Calculated properties

Pd3BiH (Pm-3m); r²SCAN+rVV10; volume per atom: 14.2 Å^3/atom
SrSn2Br6 (strontium tin bromide) (C2/m); r²SCAN; conduction-band density of states effective mass: 0.75 m_0; m*_e along the lightest axis: 0.35 m_0; m*_e along the heaviest axis: 1.87 m_0; splitting between the lowest and next conduction bands at the conduction band minimum: 0.67 eV; hole DOS mass: 9.40 m_0; m_h* along the lightest direction: 3.58 m_0
HfO2: polar orthorhombic HfO2 with 1 F, 1 Si and 1 H added, and 1 Hf removed, in charge state +2, structure d10086; our DFT code (PBEsol); E − E_start: -1.08 eV
thorium oxide telluride (P4/nmm); r²SCAN; computed smallest valence-to-conduction band separation at the same k-point: 1.10 eV [measured: optical gap = 1.45 eV (at an unstated temperature, by optical absorption, on a single crystal)]
Ge, doped with 10^20.33 cm⁻³ B, grown at 900 °C; VASP (PBEsol); decimal logarithm of the hole number density per cubic centimetre: 20.33; acceptor ionization energy: 0.00685 eV; chemical potential excess over saturation: 0.290 eV
intermetallic LaIr2Sn2 (P4/nmm); r²SCAN; formation energy: -0.68 eV atom⁻¹
Hf3NbN5 (hafnium niobium nitride) (Cm); r²SCAN; D_calc: 10.56 g/cm^3; energy above the convex hull of competing phases: 79 meV atom⁻¹; cohesion energy: 7.17 eV atom⁻¹; density of states at the Fermi level: 0.22 per eV per atom
BaSrNi2O6 (P-6m2); r²SCAN+U; net magnetic moment μ: 0.00 μ_B/atom
GaAs, doped with 10^16.62 cm⁻³ Mg, grown at 600 °C with anion share 0.25; HSE (33% exact exchange) with charged-cell correction; acceptor ionization energy: 0.0209 eV
NiAs-type MgTe (P63/mmc); r²SCAN+rVV10; formation energy: -1.01 eV atom⁻¹ [measured: MgTe (wurtzite (B4), P63mc): formation enthalpy = -208 kJ/mol, or -1.08 eV/atom (298 K)]
Ba2TeF2 (I4/mmm); HSE06; computed smallest valence-to-conduction band separation at the same k-point: 3.22 eV
GaP with 20% InP, doped with 10^17.6 cm⁻³ Mg, grown at 720 °C with anion share 1 and 10^−1 bar of hydrogen, annealed at 550 °C; VASP (PBEsol) (remark: in holes, at the solubility limit); log10 doping limit (cm⁻³): 17.09